According to r2SCAN, Hf2Zr2CN3 [Imm2] (+2% biaxial strain in the (010) plane) has a calculated band gap of 0.00 eV.
At the PBE level, Cs2Ni3P2Br2 [Fmm2] (at 2 GPa) shows a calculated band gap of 1.21 eV.
At the PBEsol0 level, In3Ag5O4 [Cm, No. 8] shows a calculated band gap of 0.24 eV.
At the PBE level, Hg6Se3TeS2 [P2, No. 3] shows a calculated band gap of 0.66 eV.
According to r2SCAN+rVV10, Au3Ag4In5 [P3m1] (+1% biaxial strain in the (0001) plane) has a calculated band gap of 0.00 eV.
According to PBE, GeSiO4 [Cc] (-1.6% biaxial strain in the (001) plane) has a calculated band gap of 4.20 eV.
At the MS2 level, InAlN2 [P3m1, No. 156] (uniaxial strain ∥ [0001]: +1%) shows a calculated band gap of 0.95 eV. Measurements on Al0.5In0.5N (alloy, wurtzite, P63mc) find an optical gap of 2.56 eV (film, sputtered on sapphire, degenerate n-type 10^20-10^21 cm-3, Burstein-Moss shifted).
According to HSE03, B2Al3As3Sb2 [R3m, No. 160] has a calculated band gap of 0.00 eV.
According to LDA, CuInPI [I2_12_12_1, No. 24] (under biaxial strain of -3% in the (100) plane) (remark: doubtful: the gap is so narrow that the bands may be crossed or inverted) has a calculated band gap of 0.12 eV.
According to HSE06, TiO2 [P42/mnm] (on the lattice of SnO2) has a calculated band gap of 2.81 eV. Experimentally, unstrained TiO2 (anatase, I41/amd) has a band gap of 3.23 eV.
According to PBE, MgZn2O3 [P-3m1, No. 164] has a calculated band gap of 1.74 eV. In experiments on MgZn2O3 (alloy, P63mc), the band gap is 3.99 eV (film, optical transmission).
According to GW (G0W0@PBEsol), 2H-WSe2 [P6_3/mmc, No. 194] has a calculated band gap of 1.21 eV. As measured, it has a band gap of 1.2 eV (2H, bulk, indirect).
According to HSE06@PBE, α-TeO2 [P41212] has a calculated band gap of 3.99 eV. Measurements on it find a band gap of 3.69 eV (powder, 295 K, diffuse reflectance).
At the PBE0@PBE level, BaPb2As2O8 [P1] (+1% biaxial strain in the (010) plane) shows a calculated band gap of 5.39 eV.
At the r2SCAN level, HfCd3 [I4/mmm, No. 139] (with the lattice vectors of HfAl3) shows a calculated band gap of 0.00 eV.
According to HSE06, 2H-YCuO2 (pressure: 3 GPa) has a calculated band gap of 4.07 eV. Measurements on YCuO2 (phase not stated) at ambient pressure find an optical gap of 3.5 eV.
At the HSE06@PBE level, a 2D slab of W3S5Se shows a calculated band gap of 2.34 eV.
According to PBEsol, ZnReS4 [P2/m] has a calculated band gap of 0.00 eV.
At the vdW-DF-C09 level, AgO4I [I-42m] (-0.5% biaxial strain in the (001) plane) shows a calculated band gap of 0.00 eV. In experiments on unstrained AgO4I (I41/a), the band gap is 1.69 eV (direct).
At the PBE+D3(BJ) level, Hf5S6Se2Te2 [Cm] shows a calculated band gap of 0.00 eV.
According to SCAN, Zr3NbN4 [Pm-3m, No. 221] has a calculated band gap of 0.00 eV.
According to LDA, ScAl3N4 [Pm-3m, No. 221] has a calculated band gap of 1.87 eV.
At the PBEsol level, HfTiCu2Ge2 [I4mm, No. 107] (under biaxial strain of +3.6% in the (110) plane) shows a calculated band gap of 0.00 eV.
According to HSE06@PBE, GaBS2 [P-6m2] (+2.4% biaxial strain in the (0001) plane) has a calculated band gap of 2.28 eV.